At the vdW-DF-cx level, tetragonal Sn2Si5C [No. 82] (biaxial ε∥ = +1.2%, (001) plane) shows a mean atomic volume of 21 Å^3/atom. According to SevenNet-l3i5 (machine-learned potential), tetragonal AlIr3 [No. 140] (under 15 GPa pressure) has a mean atomic volume of 14 Å^3/atom. At the r2SCAN level, Au4In3Sb [P2/c] shows a mean atomic volume of 22 Å^3/atom. At the PBEsol level, rhombohedral PbMgSSe [No. 160] (uniaxial strain ε = +1.2% along [0001]) shows a mean atomic volume of 23 Å^3/atom. According to HSE06, hexagonal neptunium tribromide (NpBr3) [No. 176] has a mean atomic volume of 30 Å^3/atom. Experimentally, NpBr3 (P63/m) has a volume of 29.73 Å³/atom (diffraction). According to SevenNet-l3i5 (machine-learned potential), monoclinic Al16MgCa3 [No. 6] has a mean atomic volume of 21 Å^3/atom. At the PBEsol level, triclinic ordered Rb0.5K0.5HSO3 [No. 1] shows a mean atomic volume of 14 Å^3/atom. At the r2SCAN+D3(BJ) level, orthorhombic chlorine (Cl) [No. 64] (uniaxial strain ε = +0.75% along [100]) shows a mean atomic volume of 26 Å^3/atom. Measurements on unstrained Cl (Cmce) find a volume of 29.12 Å³/atom (160 K, diffraction). At the r2SCAN level, cubic Cr11Si5 [No. 221] (remark: doubtful) shows a mean atomic volume of 12 Å^3/atom. According to r2SCAN, orthorhombic GaCdTiMg [No. 47] (biaxial ε∥ = -1%, (010) plane) has a mean atomic volume of 17 Å^3/atom. According to r2SCAN, tetragonal Ga2CuNiZn4 [No. 123] has a mean atomic volume of 14 Å^3/atom. At the LDA level, tetragonal MnCuSrGe2 [No. 119] (uniaxial strain ε = +1% along [001]) shows a mean atomic volume of 18 Å^3/atom.